According to r2SCAN+D3(BJ), InBa₂O₃Br (P4/nmm, #129) (+2% equibiaxial strain in (001)) has a mean atomic volume of 20.3 Å3/atom. According to mBEEF, HgCdK₂Sb₂ (P6̄m2, #187) has a mean atomic volume of 35.1 Å3/atom. According to N12, SnCu₂S₃ (Cc, #9) has a mean atomic volume of 19.7 Å3/atom. In experiments on it, the volume is 20.11 Å³/atom (diffraction). At the SOGGA11 level, IrTi (Pnma, #62) (remark: doubtful: it relaxed to a cell whose proportions differ from the given one's by over 8%) shows a mean atomic volume of 15.9 Å3/atom. As measured, IrTi (P4/mmm) has a volume of 14.74 Å³/atom (diffraction). At the HSE level, L12 PdCu3 (Pm-3m) (at 4.5 GPa) shows a mean atomic volume of 12.4 Å3/atom. Experiment gives PdCu3 (Pm-3m) at ambient pressure a volume of 12.56 Å³/atom (diffraction). At the HSE level, Ga5N4Sb (Imm2) shows a mean atomic volume of 13.8 Å3/atom. According to HSE, ScB₂C₂ (I4/mcm, #140) has a mean atomic volume of 9.0 Å3/atom. At the r2SCAN+D3(BJ) level, MgTa2O6 (Amm2) shows a mean atomic volume of 16.8 Å3/atom. Experiment gives MgTa2O6 (P42/mnm) a volume of 11.38 Å³/atom (diffraction). At the GGA-PBEsol level, 3C-SiC (+0.5% equibiaxial strain in (110)) shows a mean atomic volume of 10.4 Å3/atom. In experiments on unstrained SiC (F-43m), the volume is 10.35 Å³/atom (diffraction). According to vdW-DF-cx, B2 AlCo (Pm3̄m, #221) has a mean atomic volume of 11.3 Å3/atom. According to SG4, Cd₃BeS₃Se (P3m1, #156) (at a pressure of 1 GPa) has a mean atomic volume of 22.4 Å3/atom. According to HSE, CaAg2SiS4 (I222) has a mean atomic volume of 21.5 Å3/atom.